Computed values

chalcopyrite CdSnP2 by the study of doping limits (r2SCAN, against HSE06's band edges) -> n-type Fermi-level pinning position below the conduction band edge -0.379 eV, p-type Fermi level limit above E_v 0.15 eV
CdTe by r2SCAN+rVV10 -> density ρ 5.75 g cm⁻³, formation energy with respect to competing phases -287 meV atom⁻¹, cohesive energy of the solid 2.43 eV/atom [experiment: density = 5.87 g/cm³ (cubic, 300 K), cohesive energy = 2.08 eV per atom (zincblende)]
Pd13Si2 (space group P-1), (11-2)-oriented surface, slab: large by learned potential, on a structure that it relaxed and DFT didn't -> ΔE_H* (MLFF energy and relaxation, not DFT-relaxed) -0.65 eV, ΔE_O* (MLFF energy and relaxation, not DFT-relaxed) 0.58 eV, ΔΔE_ads(H − O) with both relaxation and energies from a machine-learning interatomic potential and no DFT relaxation -1.23 eV
Cu2MnSnTe4 (space group I-42m), (001)-oriented surface by RPBE -> adsorption energy of atomic carbon at the GGA-RPBE level 4.20 eV
In2SnS (space group I-42d) by HSEsol -> formation energy per atom -0.25 eV/atom
Ti2CoRh (space group P4/mmm), (110)-oriented surface by r2SCAN -> electron work function 4.30 eV
ScTi2Co3 (space group P4/mmm), (213) surface by r2SCAN -> γ_surf 2.42 J/m^2
Sr3Nb2O7 (space group Cmcm) by HSE06 -> calculated band gap E_g 0.00 eV
Pb2SeS (space group R-3m) by HSE06 with spin-orbit coupling -> HSE06 direct–fundamental gap difference including SOC 0.00 eV
Hf2AuN (space group P63/mmc), interstitial H by r2SCAN -> binding energy of a single interstitial H atom 0.23 eV, volume change on inserting one H atom 3.4 Å^3, change in total magnetization of the cell upon insertion of one H atom 0.00 μB
HfZr3C4 (space group Pm-3m) by r2SCAN -> elongation of the equilibrium morphology 1, flatness of the minimum-surface-energy crystal shape 1, Wulff area ratio A_{hkl}/A_total for the dominant form 100 %, Wulff-shape surface energy Σγ_hkl A_hkl/ΣA_hkl 1.745 J/m^2, E_f of a 5 nm nanoparticle -0.810 eV/atom, equilibrium crystal shape (ECS) sphericity Ψ 0.81
PtCuZn2 (space group Pmmn) by r2SCAN -> density ρ 12.04 g cm⁻³, formation energy with respect to competing phases -7 meV atom⁻¹, cohesive energy of the solid 3.53 eV/atom, DOS(E_F) 0.31 per eV per atom
Gd3Ni6In2 (space group Im-3m) by r2SCAN -> density ρ 9.15 g cm⁻³, formation energy with respect to competing phases 74 meV atom⁻¹, cohesive energy of the solid 4.42 eV/atom, DOS(E_F) 0.44 per eV per atom
BiGeTe3 (space group P-31m) by r2SCAN+D4 -> net magnetic moment μ 0.00 μB/atom
L21 Co2TiSi by r2SCAN -> atomic volume 11.6 Å³ per atom
cubic Ti2C, face: (1 0 0), rich: C by r2SCAN -> E_surf of the energetically preferred (100) termination in the C-rich limit 2.07 J/m^2, work function of the most stable (100) termination in the C-rich limit 3.82 eV
Ni2SiO4 (space group Pnma) by r2SCAN+U+rVV10 -> atomic volume 10.1 Å³ per atom [experiment: volume = 10.11 Å³/atom (diffraction)]
LaIr2GaSi (space group P4/nmm), (001)-oriented surface by the study of adsorption in the RPA (on RPBE's orbitals and structures) -> E_top − E_other for CO (RPA, most favorable other site) 0.14 eV
ScIrCu (space group Imma), (013)-oriented surface by r2SCAN -> γ_surf 1.92 J/m^2
Sn(SCN)F (space group Pnma) by r2SCAN+rVV10 -> density ρ 3.35 g cm⁻³, formation energy with respect to competing phases 247 meV atom⁻¹, cohesive energy of the solid 4.64 eV/atom
DyPdPb (space group P-62m), (11-21)-oriented surface by RPBE -> adsorption energy of atomic hydrogen at the GGA-RPBE level -0.45 eV
columbite-type NiNb2O6 by r2SCAN+U -> compression modulus 166 GPa
PbSn7 (space group P-43m), (331) surface by r2SCAN -> γ_surf 0.65 J/m^2
SrCaSmBiO6 (space group Pc) by r2SCAN+rVV10 -> formation energy per atom -2.70 eV/atom
Hf2B3 (space group Cmcm) by r2SCAN+rVV10 -> rigidity modulus 217 GPa, Young's modulus 497 GPa
In2TeO6 (space group P321) by G₀W₀@r2SCAN (with r2SCAN's spin-orbit coupling added) -> minimum vertical band gap from one-shot GW with spin-orbit coupling 3.61 eV, smallest vertical gap minus band gap by single-shot GW including spin-orbit effects 0.00 eV
YNiSi (space group Pnma), compare: structure by PBEsol against the same structure relaxed again -> E − E_ref (PBEsol, ref: lower-energy structure in the trial report) -23 meV atom⁻¹
Hf3Zn11 (space group Cmmm), (010) surface, slab: large by the study of adsorption in BEEF-vdW (on RPBE's structures) -> Bayesian error estimate σ for the adsorption energy of hydrogen (BEEF-vdW) 0.10 eV, Bayesian error estimate σ for the adsorption energy of nitrogen (BEEF-vdW) 0.32 eV, BEEF-vdW ensemble standard deviation of E_ads(H) − E_ads(N) 0.29 eV
Ca3MnFe12Ti16O48 (space group Cm) by r2SCAN+U -> formation energy per atom -2.73 eV/atom
Ga5SnSb3Te (space group P1) by r2SCAN+rVV10 -> rigidity modulus 31 GPa, Young's modulus 78 GPa
Cd4ZnO5 (space group R3m) by r2SCAN+rVV10 -> compression modulus 114 GPa
NaCuTe2 (space group P21/c) by r2SCAN+rVV10 -> formation energy per atom -0.44 eV/atom